With r²SCAN+rVV10, we obtain for lithium gallium telluride in P-4m2, No. 115 a net magnetization of 0.00 μB per atom.
Calculations on Sc4Si3 in I-43d with r²SCAN yield an enthalpy of formation of -0.77 eV/atom.
Calculations on the (10-10) facet of MoV2N3 in P-62m, No. 189 with r²SCAN yield an E_surf of 3.05 J m-2.
With r²SCAN, we obtain for ZrTiO4 in P2/c a G of 87 GPa and a Young's modulus (Y) of 228 GPa. Experiment gives ZrTiO4 (alloy, Pbcn) a Young's modulus of 161 GPa (impulse excitation on ceramics of several porosities).
Calculations on Ti4La4CaO15 in P-3c1, No. 165 with GGA-PBEsol yield a K0 of 170 GPa.
With r²SCAN, we obtain for Zr6N5 in I4/mmm, No. 139 a r2SCAN logarithmically averaged phonon energy ħω_log of 22.2 meV, a clean-limit London penetration depth (r2SCAN) of 66 nm, a superconducting coherence length in the clean limit of 10 nm, a superconducting gap variation over the Fermi surface (r2SCAN) of 47 % and an electron–phonon coupling constant times mean square phonon energy in r2SCAN of 1216 meV².
With r²SCAN+rVV10, we obtain for Hg5Ag2GeS8 in Cm, No. 8 a theoretical band gap of 0.48 eV.
Calculations on cadmium diphosphide in I4_122, No. 98 with G0W0 from r²SCAN yield a hole Fermi-surface complexity factor from one-shot GW of 2.2, a hole mass mh at the G_0W_0 level (min. over directions) of 0.37 m_e, a G0W0 hole effective mass along the heaviest direction of 0.78 m_e, an assured Nv*K* for holes from single-shot GW of 1.0 and an assured hole density-of-states effective mass (G0W0) of 0.39 m_e.